formula	experiment	method	average volume per atom [Å³ per atom]
CsCl-type CoSc	volume 15.55 Å³/atom (diffraction)	DFT-PBEsol	14.5